Calculated properties

Cd3Zn2S3Se2 (Cm), sheared by +2.25% between the [001] and [010] axes; PBEsol; mean distance to the nearest neighbour 2.407 Å; shortest distance from Se to its first shell of neighbours 2.434 Å; longest distance from Se to its first shell of neighbours 2.627 Å
rock-salt NbC; LDA (remark: without LO-TO splitting); top optical phonon 549 cm-1; vs lab value: zone-centre TO phonon = 17 THz, or 567 cm⁻¹ (zone-centre optical mode, TO and LO not distinguished)
KLaTi2O6 (Fm-3m); PBEsol; Poisson's ratio (Hill average) 0.255; longitudinal speed of sound in a polycrystal 8.113 km/s; transverse speed of sound in a polycrystal 4.655 km/s; elastic Debye temperature 677.3 K
Y3Sc2InN6 (P3m1); PET-OMat-S (machine-learned potential); shear modulus (Hill average) 104.7 GPa; Young's modulus (Hill average) 259.0 GPa; elastic constant C11 319.7 GPa; elastic constant C12 95.49 GPa; elastic constant C13 81.16 GPa; elastic constant C33 325.0 GPa
Ag2CdPb (Fm-3m); PBEsol; energy of formation 0.10 eV/atom
Sc2InN3 (Immm); PBEsol (remark: without LO-TO splitting); top optical phonon 547 cm-1
wurtzite BeO (P63mc); PBEsol; shear modulus (Hill average) 154.1 GPa; Young's modulus (Hill average) 373.9 GPa; elastic constant C11 435.9 GPa; elastic constant C12 125.4 GPa; elastic constant C13 89.32 GPa; vs lab value: shear modulus = 167 GPa (wurtzite), Young's modulus = 380 GPa (ceramic, 298 K), C11 = 470 GPa (bromellite, 298 K), C12 = 127 GPa (bromellite), C13 = 88 GPa (bromellite)
Sn4TiS2Se8 (P3m1); r2SCAN (remark: doubtful: it includes the strain energy of another functional's geometry); energy of formation -0.60 eV/atom
NiPt (R-3m), sheared by +4.5% between the [0001] and [11-20] axes; MEAM (force field); energy relative to the unstrained cell 6.097 meV/atom; shear stress 3.293 GPa
CoPtPd2Si4 (Pm); PBE; shortest distance from Pd to its first shell of neighbours 2.419 Å; longest distance from Pd to its first shell of neighbours 2.894 Å
δ-TaN (Fm-3m); PBEsol; bulk modulus 359 GPa; vs lab value: TaN (P-6m2): bulk modulus = 369 GPa (powder, synchrotron XRD in a diamond anvil cell to 41 GPa)
MgHgSe2 (P63mc); PET-MAD-S 1.6 (machine-learned potential); volume 28.0 Å³/atom
Os (P63/mmc), +2.25% biaxial strain in the (0001) plane; PET-OMat-S (machine-learned potential) (remark: without LO-TO splitting); top optical phonon 203 cm-1
PbZnSSe (R3m), fixed CdZnSSe cell; GLLB-SC; hole mass (harmonic mean over directions) 0.478 m_e
Al3B3N5P (Cm); PBEsol; mean electron mass 0.48 m_e
NaCoZr2Cl11 (C2/m); PBE; largest spin moment on one atom 2.494 μB; hole mass (harmonic mean over directions) 7.172 m_e